Computed values

Fe5B2Si (space group I4/mcm), +0.8% uniaxial strain along [100] by DFT-r2SCAN => density of states within about 0.4 eV of the Fermi level 0.541 states/eV per atom, spin polarisation near the Fermi level -41.49 %, largest spin moment on one atom 2.593 μB, energy relative to the unstrained cell 0.537 meV/atom, uniaxial stress, positive in tension 2.096 GPa
L12 U3Si by DFT-PBEsol => formation energy -0.21 eV per atom; vs expt.: U3Si (I4/mcm): formation enthalpy -100 kJ/mol (fluorine bomb calorimetry)
Y6As5S (space group #12), +1% biaxial strain in the (001) plane by DFT-r2SCAN => volume 24.4 Å³ per atom
C20H10N4Se2 (space group #2) by PBEsol+D3 => density of states within about 0.4 eV of the Fermi level 0.065 states/eV per atom
Cu2CdSnS2Se2 (space group #5) by DFT-HSE06 => computed band gap 0.96 eV
CuPS3 (space group #136), at 1 GPa by GAM (remark: doubtful: the result may have an error that comes from the set-up or the analysis) => electron effective mass 2.19 electron masses
MnHgTe2 (space group #166), spins tetrahedral by DFT-HSE06 => largest spin moment on one atom 3.914 μB
FePt2Ni (space group Pmmm) by vdW-DF-cx => volume 13.3 Å³ per atom